- Ag5Sn (C2, No. 5), -3% (100) biaxial strain: PET-MAD-S 1.6 (machine-learned potential) (remark: without LO-TO splitting) maximum zone-center phonon frequency (no LO-TO splitting) 173 cm-1
- anatase titanium(IV) oxide (I4_1/amd, No. 141), uniaxial strain ε = -0.8% along [001]: r2SCAN (remark: without LO-TO splitting) maximum zone-center phonon frequency (no LO-TO splitting) 627 cm-1; vs experimental value: unstrained TiO2 (anatase, I41/amd): highest zone-centre phonon 639 cm⁻¹ (powder, Raman)
- AgAl2CuSe4 (I-42m, No. 121): PET-OMat-S+D3(BJ) (machine-learned potential) (remark: without LO-TO splitting) maximum zone-center phonon frequency (no LO-TO splitting) 386 cm-1
- Mg2Pb4Se5Te (P3m1): PBEsol (remark: without LO-TO splitting) maximum zone-center phonon frequency (no LO-TO splitting) 271 cm-1
- gallium(III) arsenate (Cmmm, No. 65), fixed AlAsO4 cell: r2SCAN (remark: without LO-TO splitting) maximum zone-center phonon frequency (no LO-TO splitting) 912 cm-1
- Bi3O4Br (P4/mmm): BEEF-vdW (remark: without LO-TO splitting) maximum zone-center phonon frequency (no LO-TO splitting) 470 cm-1
- LaYRu2Co2B4 (C222), +1.5% uniaxial strain along [100]: HSE06 (remark: without LO-TO splitting) maximum zone-center phonon frequency (no LO-TO splitting) 756 cm-1
- Al3Nb2Pt (Cmmm, No. 65), -1% (001) biaxial strain: HSE06 (remark: without LO-TO splitting) maximum zone-center phonon frequency (no LO-TO splitting) 356 cm-1
- As2LaNiPd (I-4m2, No. 119): rev-vdW-DF2 (remark: without LO-TO splitting) maximum zone-center phonon frequency (no LO-TO splitting) 231 cm-1
- Cu2HgIn2Se5 (Cm, No. 8): MACE-MPA-0+D3(BJ) (machine-learned potential) (remark: without LO-TO splitting) maximum zone-center phonon frequency (no LO-TO splitting) 220 cm-1
- AsCa2NSr (P4/mmm, No. 123), fixed SrCa2NSb cell: HSE06 (remark: without LO-TO splitting) maximum zone-center phonon frequency (no LO-TO splitting) 327 cm-1
- ordered Sr0.5Ca0.5Mg2AlSn (Amm2, No. 38): PBEsol (remark: without LO-TO splitting) maximum zone-center phonon frequency (no LO-TO splitting) 323 cm-1